DFT results

Formula & Space group & System & Functional & Result & experimental value \\
\hline
SnGaCa & P63/mmc & under an applied pressure of 1 GPa & HSE06 & theoretical energy gap 0.00 eV & - \\
rock-salt gallium nitride & - & ε_biax = +1.5% in the (110) plane, all other strains zero & HSE06 & theoretical energy gap 1.62 eV & unstrained GaN (wurtzite, P63mc): band gap = 3.44 eV (300 K) \\
MnGe (manganese monogermanide) & P6/mmm & collinear AFM, moments changing sign from one (0001) plane to the next & AM05 & density of electronic states g(E) within roughly 0.4 eV on either side of the Fermi level 0.923 states/eV per atom; largest atomic spin magnetic moment 1.930 μB & MnGe (P213): ordered moment = 1.81 μB (for Mn, in a model of a helix of constant moment, at 1.8 K, by neutron diffraction, on a powder) \\
TiTaCa2O6 & R3 & - & MACE-MPA-0 (machine-learned potential) & G_Hill 70.58 GPa; aggregate Young's modulus Y (VRH) 184.2 GPa; C11 278.7 GPa; C12 131.1 GPa; C13 112.7 GPa; C33 185.6 GPa & - \\
B5N4As & Imm2 & - & WC & density of electronic states g(E) within roughly 0.2 eV on either side of the Fermi level 0.022 states/eV per atom & - \\
CaSbSe3 & R-3 & - & rev-vdW-DF2 & theoretical minimum direct band gap 1.290 eV & - \\
CuAu-ordered copper indium sulfide & - & +1.6% biaxial strain parallel to (001) & GW (G0W0@HSE06) & theoretical minimum direct band gap 0.934 eV; 50th-percentile optical transition energy 5.553 eV & unstrained CuInS2 (chalcopyrite, I-42d): band gap = 1.55 eV (direct) \\
RuNiCo8Ir2 & C2 & - & PET-OMat-S (machine-learned potential) & bulk modulus 170 GPa & - \\